First-principles data

Calculations on Ge2Si (100) (space group I-4m2) (8.0 Å film, hydrogen-capped) with HSE03 yield a theoretical smallest direct gap of 1.723 eV.
With PBEsol, we obtain for zinc-blende GaSb (110) (space group F-43m) (8.8 Å film) a theoretical smallest direct gap of 0.906 eV. In experiments on bulk GaSb (zinc blende, F-43m), the band gap is 0.73 eV (300 K, direct).
With PBE0@PBE, we obtain for CdSn2O3 (100) (space group C2/m) (9.1 Å film) a theoretical smallest direct gap of 3.083 eV.
Calculations on Na5Cl3I2 (100) (space group C2/m) (12.3 Å film) with HSE06@PBE yield a theoretical smallest direct gap of 4.623 eV.
Calculations on In2Ga2AlP5 (space group Cm) with HSE06@PBE yield a theoretical smallest direct gap of 2.227 eV.
Calculations on NaNbO3 (11-20) (space group R3c) (11.0 Å film) with PBE0@PBE yield a theoretical smallest direct gap of 5.203 eV. Measurements on bulk NaNbO3 (Pbcm) find a smallest direct gap of 4.45 eV (295 K, spectroscopic ellipsometry).
With HSE06@PBE, we obtain for Cd2HgSSe2 (100) (space group Imm2) (6.4 Å film) a theoretical smallest direct gap of 1.996 eV.
With PBE+D3(BJ), we obtain for CdZnSe2 (11-20) (space group P3m1) (6.3 Å film) a theoretical smallest direct gap of 1.909 eV. Experimentally, bulk CdZnSe2 (alloy, F-43m) has a band gap of 2.1 eV (experimental value quoted from Adachi's 2009 compilation).
With PBEsol, we obtain for CdV2O6 (space group C2/m) a theoretical smallest direct gap of 2.494 eV.
Calculations on the (100) surface of LiBeP (space group P4/nmm) (3.6 Å film) with HSE06@PBE yield a theoretical smallest direct gap of 2.496 eV.
Calculations on chalcopyrite AgInSe2 (110) (space group I-42d) (8.8 Å film) with LDA yield a theoretical smallest direct gap of 1.094 eV. In the lab, bulk AgInSe2 (chalcopyrite, I-42d) shows a band gap of 1.24 eV (direct).
Calculations on a (11-20)-oriented slab of Sr2NF (about 8 Å thick ({110} on the underlying cubic axes), with Cl for the outermost F) with PBEsol yield a theoretical smallest direct gap of 0.772 eV.